When the (10-10) surface of 4H-SiC (space group P63mc) (10.7 Å film, hydrogen-capped) is calculated with BLYP, the valence band maximum below the vacuum level is 4.87 eV.

We ran revPBE+D3 on the (110) surface of zinc-blende GaAs (space group F-43m) (16.3 Å film) and found that its valence band maximum below the vacuum level is 4.72 eV. As measured, it has an ionisation energy of 5.56 eV ((110) face).

When the (11-20) surface of Al2PSb (space group R3m) (8.2 Å film) is calculated with WC, the valence band maximum below the vacuum level is 5.04 eV.

We ran PBE+D3(BJ) on a 2D slab of ordered GaSe$_{0.5}$S$_{0.5}$ (space group No. 186) (2-layer slab) (remark: doubtful) and found that its valence band maximum below the vacuum level is 5.98 eV.

When a sheet of InTe (space group P63/mmc) (1 layer) is calculated with PBE+D3(BJ), the valence band maximum below the vacuum level is 5.46 eV.

We ran HSE06@PBE on the (010) surface of InGa2AlP4 (space group Cm) (9.8 Å film) and found that its valence band maximum below the vacuum level is 5.86 eV.

When the (110) surface of antifluorite Li2S (space group Fm-3m) (10.1 Å film) is calculated with HSE06 hybrid DFT, the valence band maximum below the vacuum level is 6.16 eV.

When a (100)-oriented surface of β-Ga$_2$O$_3$ (slab thickness = 17.9 Å) is calculated with vdW-DF2, the valence band maximum below the vacuum level is 7.41 eV.